Computed values

## Li₄P₂S₆ (space group P3̄m1, trigonal), H interstitial (Hᵢ)
DD-RSH-CAM results
remark: further charges may be stable
(−/+) thermodynamic transition level above the valence band edge: 2.23 eV
(−/+) thermodynamic transition level below the conduction band edge: 2.19 eV

## greenockite (CdS), (213̄0) face, terminated by CdS over CdS, from the bulk band edges
HSE06 results
electron affinity: 4.45 eV
measured: CdS (P63mc): electron affinity = 4.8 eV (single crystal, photoemission)

## Y4RhIr2 (space group R-3m), (01-12) surface, ending in Rh over 2 Y
r2SCAN results
workfunction: 3.25 eV

## barium silver fluoride (BaAg₆F₁₂) (space group R3̄m, rhombohedral), (101̄1) face, terminated by a half-occupied layer of BaF₂ over F
r2SCAN results
mean tensile surface stress (τ_11 + τ_22)/2: 0.8 N/m

## lanthanum selenide (La₁₀Se₁₉) (space group P4₂/n, tetragonal), Se-site F (FSe), crystallographic site 2a located at 0.25, 0.25, 0.25
HSE06 results
remark: further charges may be stable
(0/+) thermodynamic transition level above the valence band edge: 1.04 eV
(0/+) thermodynamic transition level below the conduction band edge: 0.01 eV

## cesium magnesium hydride (CsMgH₃) (space group R3̄m, rhombohedral), Cs self-interstitial (Csᵢ), in equilibrium with the host's decomposition products
r²SCAN with HSE06 band edges results
remark: further charges may be stable
defect formation energy at the valence band maximum (q = +1): 0.24 eV

## long-period superstructure epsilon-Cu₃Sn, neutral Sn vacancy defect (VSn), Wyckoff 4c, x = 0, y = 0.93, z = 0.25, tin-rich
r2SCAN results
remark: ends as Cu on Sn's site beside a vacancy of Cu
defect formation energy: 0.77 eV

## CrₓZr₁₋ₓN (x = 0.5) (space group Fm3̄m, cubic), configurationally random alloy
r2SCAN results
heat of mixing: 119.5 meV atom⁻¹
regular-solution interaction parameter: 0.956 eV per shared site
density: 6.64 g cm⁻³
departure of the cell volume from Vegard's law (positive if larger): 3.0 %

## ZnSb₂O₆ (space group P4₂/mnm, tetragonal), Sb-site Si (SiSb), at the allowed chemical potentials that minimize its formation energy
r²SCAN with HSE06 band edges results
midgap formation energy: 3.09 eV

## (0001)-oriented InSb₂Te₄ surface (space group R3̄m, rhombohedral), terminated by Te over Sb
r²SCAN+rVV10 results
workfunction: 4.66 eV

## P2O5 (space group Fdd2), interstitial Cu
HSE06 results
(+/2+) thermodynamic transition level above the valence band edge: 2.14 eV
(+/2+) thermodynamic transition level below the conduction band edge: 5.48 eV
(−/+) thermodynamic transition level above the valence band edge: 5.18 eV
(−/+) thermodynamic transition level below the conduction band edge: 2.44 eV

## Gd2Ge2O7 (space group C2/m), (110) surface, ending in 2 O over Gd
r2SCAN results
calculated surface gap: 4.12 eV